Computed values

With optPBE-vdW, we obtain for tetragonal PtCu2 (I4/mmm) a volume of 13 A^3/atom.

Calculations on tetragonal TaRu2Al3 (P4mm) with MACE-MPA-0 (machine-learned potential) yield a volume of 15 A^3/atom.

Calculations on cubic HfCo3 (Pm-3m) with DFT-r2SCAN yield a volume of 13 A^3/atom.

Calculations on Ba2HgP2 (I4/mmm) with DFT-PBEsol yield a volume of 34 A^3/atom.

Calculations on TiSi4C5 (Imm2) with DFT-r2SCAN yield a volume of 11 A^3/atom.

Calculations on tetragonal PdNiGe (P4/nmm) with r2SCAN+rVV10 yield a volume of 13 A^3/atom.

Calculations on rhombohedral InGa2Zn (R-3m) with DFT-PBEsol yield a volume of 19 A^3/atom.

With SevenNet-l3i5 (machine-learned potential), we obtain for rhombohedral Mg3Nb2O8 (R-3m) a volume of 12 A^3/atom.

With MACE-MPA-0+D3(BJ) (machine-learned potential), we obtain for monoclinic TiSnPt2S7Te (Cm) a volume of 21 A^3/atom.

Calculations on trigonal Co2Zn2Ge (P-3m1) ([11-20] axis strained uniaxially by -2.4%) with DFT (LDA) yield a volume of 13 A^3/atom.

In the lab, unstrained ZrGeO4 (I41/a) shows a volume of 10.41 Å³/atom (diffraction). Calculations on ZrGeO4 (Cmmm) (-0.75% uniaxial strain along [100]) with DFT-r2SCAN yield a volume of 11 A^3/atom.

Calculations on tetragonal Ta5V (P4/mmm) with HISS yield a volume of 17 A^3/atom.